When Eu<sub>3</sub>MnAg<sub>5</sub> [R-3] is calculated with PBE+U, the magnetic moment is 0.00 μ_B/atom.

When La<sub>5</sub>FePb<sub>3</sub> [P6<sub>3</sub>/mcm] is calculated with PBE, the magnetic moment is 0.00 μ_B/atom.

When theophrastite (H<sub>2</sub>NiO<sub>2</sub>) (at 1 GPa) is calculated with r2SCAN+rVV10, the magnetic moment is 0.40 μ_B/atom.

When Ba<sub>2</sub>Mn<sub>2</sub>Sb<sub>2</sub>O [P6<sub>3</sub>/mmc] is calculated with AM05, the magnetic moment is 1.37 μ_B/atom.

We ran r2SCAN on rutile VO<sub>2</sub> [P4<sub>2</sub>/mnm] (spins alternating (101) planes) and found that its magnetic moment is 0.00 μ_B/atom.

When FeCo<sub>3</sub> [Pmm2] (+1% biaxial strain in the (001) plane) is calculated with rev-vdW-DF2, the magnetic moment is 1.77 μ_B/atom.

We ran optB86b-vdW on Ti2CrN3 [Immm] and found that its magnetic moment is 0.31 μ_B/atom.

When FeNiN [P4/mmm] (+1% biaxial strain in the (001) plane) is calculated with PBE, the magnetic moment is 0.81 μ_B/atom.

We ran PBE on Fe3PdN [Pm-3m] (+3% biaxial strain in the (001) plane) and found that its magnetic moment is 1.63 μ_B/atom.

Experimentally, unstrained NaCrSe2 (R-3m) has a saturation moment per atom of 0.75 μB (single crystal, in a saturating field, 2 K, SQUID magnetometry). We ran LDA on NaCrSe2 [R-3m] (+3% biaxial strain in the (0001) plane) and found that its magnetic moment is 0.75 μ_B/atom.

We ran PBE on Ti<sub>3</sub>Fe<sub>2</sub>Ge [Fd-3m] and found that its magnetic moment is 0.00 μ_B/atom.

We ran PBE on MnCoF<sub>4</sub> [Cmm2] and found that its magnetic moment is 0.00 μ_B/atom.

As measured, unstrained LaCo5 (P6/mmm) has a saturation moment per atom of 1.22 μB. We ran PBEsol on CaCu5-type LaCo<sub>5</sub> (+1.2% biaxial strain in the (11-20) plane) and found that its magnetic moment is 1.13 μ_B/atom.

When alpha-MnS (at 3 GPa) is calculated with revPBE (remark: not the ground state), the magnetic moment is 2.27 μ_B/atom.

As measured, Co2B (I4/mcm) has a saturation moment per atom of 0.507 μB (Al2Cu type, bulk magnetic measurements). When Co2B [I4/mcm] is calculated with r2SCAN, the magnetic moment is 0.89 μ_B/atom.

When CeOTe [P3m1] (+1.6% biaxial strain in the (11-20) plane) is calculated with PBE, the magnetic moment is 0.02 μ_B/atom.

When RuCoCuAl [F-43m] is calculated with LDA, the magnetic moment is 0.33 μ_B/atom.

We ran PBEsol on La<sub>2</sub>NiVO<sub>6</sub> [P4/mmm] (remark: doubtful) and found that its magnetic moment is 0.13 μ_B/atom.

When Zr<sub>5</sub>CoAl<sub>3</sub> [P6<sub>3</sub>/mcm] is calculated with PBE, the magnetic moment is 0.00 μ_B/atom.

When NiGa<sub>2</sub>O<sub>4</sub> [R3m] (+2.25% uniaxial strain along [0001], other dimensions held) is calculated with PBE, the magnetic moment is 0.00 μ_B/atom.

We ran PBE+U on YAgMnO4 [Pbcm] and found that its magnetic moment is 0.43 μ_B/atom.

We ran r2SCAN+D3(BJ) on CuSe<sub>2</sub>O<sub>5</sub> [C2/c] (remark: not the ground state; doubtful) and found that its magnetic moment is 0.12 μ_B/atom.

When TlMnTiF<sub>7</sub> [Cmcm] is calculated with PBE+U, the magnetic moment is 0.50 μ_B/atom.

We ran r2SCAN on Mn<sub>9</sub>Zn<sub>3</sub>O<sub>16</sub> [C2] and found that its magnetic moment is 0.18 μ_B/atom.

We ran PBEsol on PtFeCo3Ni3 [P4mm] and found that its magnetic moment is 1.26 μ_B/atom.

When La2FeAlO6 [I4/m] (-3% biaxial strain in the (110) plane) is calculated with PBE (remark: doubtful: the cells may be in different spin or electronic states, so their differences needn't come from the stated change), the magnetic moment is 0.10 μ_B/atom.

When NiMn [P4/mmm] is calculated with r2SCAN+rVV10, the magnetic moment is 0.00 μ_B/atom.

We ran r2SCAN+rVV10 on VFeP2S6 [C2] and found that its magnetic moment is 0.10 μ_B/atom.

When LiVO2 [I41/amd] is calculated with r2SCAN, the magnetic moment is 0.00 μ_B/atom.

When Na<sub>2</sub>MnNiF<sub>6</sub> [R-3] is calculated with PBE+U, the magnetic moment is 0.30 μ_B/atom.

We ran WC on La<sub>2</sub>NiSnO<sub>6</sub> [Fm-3m] (at 10 GPa) and found that its magnetic moment is 0.20 μ_B/atom.

We ran PBE on Ba2Ni5Ge4 [C2/m] and found that its magnetic moment is 0.00 μ_B/atom.